First-principles data

Q: What does DFT (PBEsol) give for rhombohedral BaNiSe$_{2}$ (R$\bar{3}$m) (-1% biaxial strain in the (0001) plane)?
A: The magnetization M is 0.00 μB per atom.

Task: estimate the r2SCAN meta-GGA result for monoclinic hafnium(IV) silicate (P2) (-0.75% uniaxial strain along [010]) (remark: doubtful).
Answer: hole effective mass (harmonic mean over directions) 3.106 m_0

Q: What does HSE06+D3(BJ) give for trigonal Hg$_{2}$S$_{3}$SeZn$_{2}$ (P3m1) (on the lattice of Cd2Zn2S3Se)?
A: The computed smallest direct gap is 0.841 eV.

Q: What does DFT (PBEsol) give for a two-dimensional (2D) nanosheet of PTe$_{2}$TiZr?
A: The density of states within about 0.2 eV of the Fermi energy is 0.473 states/eV per atom.

Q: What does DFT (PBEsol) give for ZrTi3Mo4Si8 (C2) (-1.5% uniaxial strain along [100])?
A: The computed bandgap is 0.00 eV.

Task: estimate the DFT (PBEsol) result for Pb2Se2VO8Cl (P21) (at 6 GPa).
Answer: effective mass of electrons 1.98 m_0

Task: estimate the DFT (PBEsol) result for triclinic HfO$_{8}$Zr$_{3}$ (P1).
Answer: computed bandgap 3.63 eV

Q: What does r2SCAN meta-GGA give for a sheet of Mo2SSe3 (+0.8% biaxial strain in its plane)?
A: The effective mass of electrons is 0.46 m_0.

Task: estimate the DFT (PBE) result for orthorhombic Ag$_{5}$CuSn$_{2}$ (Immm) (+2.4% biaxial strain in the (010) plane).
Answer: density of states within about 0.2 eV of the Fermi energy 0.340 states/eV per atom, total energy per atom referenced to zero strain 4.920 meV per atom and average in-plane stress (tensile positive) 1.426 GPa

Q: What does DFT (PBEsol) give for Mn3CuAs2 (P4mm) (+2.4% uniaxial strain along [110])?
A: The density of states within about 0.2 eV of the Fermi energy is 0.631 states/eV per atom, the spin polarisation of the electronic states near the Fermi level is -51.89 %, the largest local spin magnetic moment μ$_{spin}$ is 3.113 Bohr magnetons, the total energy per atom referenced to zero strain is 3.849 meV per atom and the axial stress under uniaxial loading (tensile positive) is 3.920 GPa.

Task: estimate the rVV10 result for a two-dimensional (2D) nanosheet of GeSb$_{2}$Se$_{2}$Te$_{2}$ (remark: without LO-TO splitting).
Answer: highest optical phonon frequency at Γ 185 cm^-1

Task: estimate the r2SCAN meta-GGA result for a two-dimensional (2D) nanosheet of platinum disulphide (+4% biaxial strain in its plane).
Answer: IP 6.56 eV

Q: What does r2SCAN meta-GGA give for 4H-Ge (P63/mmc)?
A: The B$_{0}$ is 74 GPa.
When Ge (4-coordinated, Fd-3m) is measured, the bulk modulus is 75 GPa.

Q: What does DFT (PBEsol) give for trigonal AsCd$_{2}$MgP (P3m1) (+2.4% uniaxial strain along [11-20])?
A: The average lateral strain is -0.781 %.

Q: What does MACE-MPA-0 (machine-learned potential) give for rhombohedral Ni$_{3}$PtSi$_{8}$ (R$\bar{3}$m) (remark: without LO-TO splitting)?
A: The highest optical phonon frequency at Γ is 333 cm^-1.

Task: estimate the r2SCAN meta-GGA result for Hg2Cd4Se5Te (P3m1).
Answer: density 6.294 g/cm³, mean distance to the closest neighbouring atom 2.684 Å, lattice parameter a 4.405 Å, lattice parameter c 21.56 Å and mean bond length between the Cd site and its 4 nearest neighbours 2.686 Å

Q: What does DFT (PBEsol) give for Li2SnWSe6 (R3) (on the lattice of Li2SnWS6)?
A: The mean distance to the closest neighbouring atom is 2.470 Å and the mean radius of the first coordination shell around the selenium site is 2.536 Å.

Q: What does PET-OMat-S (machine-learned potential) give for AgLi (Pm-3m) (on the lattice of AgMg) (remark: without LO-TO splitting)?
A: The highest optical phonon frequency at Γ is 245 cm^-1.

Task: estimate the PET-OMat-S (machine-learned potential) result for orthorhombic AsGaInSb (Pmm2).
Answer: lowest zone-centre optic mode frequency (negative when imaginary) 49.39 cm^-1

Q: What does DFT (PBE) give for trigonal CaO$_{8}$Sc$_{2}$Si$_{2}$ (P$\bar{3}$c1)?
A: The average volume per atom is 14.9 A^3/atom.

Q: What does PBE+U give for monoclinic Al$_{2}$Fe$_{2}$O$_{7}$Sr (C2/c)?
A: The computed E$_{g}$ sampled on the k-grid (possibly larger than the full-zone gap, set to 0 when less than 0.1 eV) is 3.16 eV.

Q: What does r2SCAN+rVV10 give for trigonal Al$_{2}$AsSb (P3m1)?
A: The E$_{form}$ is -0.36 eV/atom.

Task: estimate the DFT (PBEsol) result for C15 lanthanum dialuminide.
Answer: lowest zone-centre optic mode frequency (negative when imaginary) 105.3 cm^-1

Q: What does revPBE give for Ti2VMn2Zn3 (Amm2) (+3% biaxial strain in the (001) plane, other dimensions held) (remark: doubtful)?
A: The density of states within about 0.2 eV of the Fermi energy is 0.772 states/eV per atom, the spin polarisation of the electronic states near the Fermi level is 3.92 % and the largest local spin magnetic moment μ$_{spin}$ is 2.714 Bohr magnetons.

Q: What does DFT (PBE) give for trigonal CdSSeZn (P3m1)?
A: The lattice parameter a is 4.092 Å, the lattice parameter c is 6.835 Å, the density is 4.839 g/cm³, the mean distance to the closest neighbouring atom is 2.487 Å, the shortest Se–neighbor distance in the first coordination shell is 2.477 Å and the longest Se bond length in the first coordination shell is 2.618 Å.

Task: estimate the PBE+U result for monoclinic Cr$_{3}$Fe$_{2}$O$_{8}$Pd (C2/m).
Answer: largest local spin magnetic moment μ$_{spin}$ 3.720 Bohr magnetons

Task: estimate the DFT (PBEsol) result for cubic perovskite RbZnF3 (Pm-3m).
Answer: lowest zone-centre optic mode frequency (negative when imaginary) 116.8 cm^-1, ε$_{∞}$ (isotropic average) 2.545, long-wavelength index of refraction (isotropic average) 1.595 and birefringence n$_{∥}$ − n$_{⊥}$ relative to the optic axis 0.000
Experiment gives RbZnF3 (Pm-3m) a refractive index of 1.508 (powder, at 589 nm, grain immersion).

Q: What does DFT (PBEsol) give for trigonal Cl$_{6}$Cs$_{2}$TiW (P$\bar{3}$m1) (remark: doubtful: the gap is so narrow that the bands may be crossed or inverted)?
A: The computed bandgap is 0.07 eV.

Task: estimate the DFT (PBE) result for GeZrSi2O8 (I-4m2).
Answer: computed bandgap 1.28 eV

Task: estimate the DFT (PBE) result for monoclinic GdO$_{6}$Sc$_{3}$ (Cm).
Answer: magnetization M 0.70 μB per atom

Task: estimate the MACE-MPA-0 (machine-learned potential) result for Pb4 S1 Se1 Te2 (C2/m).
Answer: B$_{0}$ 41 GPa

Q: What does DFT-LDA give for tetragonal AgGaSn (I4mm) (+2% biaxial strain in the (001) plane, other dimensions held)?
A: The density of states within about 0.2 eV of the Fermi energy is 0.441 states/eV per atom.